r²SCAN predicts that barium selenide in No. 225 (using the BaS cell parameters) has a calculated bandgap of 2.21 eV. In experiments on unstrained BaSe (Fm-3m), the band gap is 3.58 eV.

GGA-PBE gives V3MoAl2N2 in No. 156 a calculated bandgap of 0.00 eV.

GW (G₀W₀@PBE) gives fluorite-type strontium chloride a calculated bandgap of 7.67 eV. In the lab, it shows a band gap of 7.5 eV.

r2SCAN+D3(BJ) predicts that CaGaO in No. 129 (using the CaGaN cell parameters) has a calculated bandgap of 0.00 eV.

HSE06@PBE gives 2H-tin disulfide in No. 164 ([1-100] axis strained uniaxially by -1.5%) (remark: doubtful: the step to a band edge, which was taken from another method's bands, may not hold here) a calculated bandgap of 1.98 eV. As measured, SnS2 (P-3m1) has a band gap of 2.2 eV (n-type).

HSE06 gives rock-salt lead selenide in No. 225 a calculated bandgap of 0.66 eV. When it is measured, the band gap is 0.26 eV (halite, 298 K).

GLLB-SC gives AgNCO in No. 160 a calculated bandgap of 3.88 eV.

LDA gives WIr2Al in No. 123 a calculated bandgap of 0.00 eV.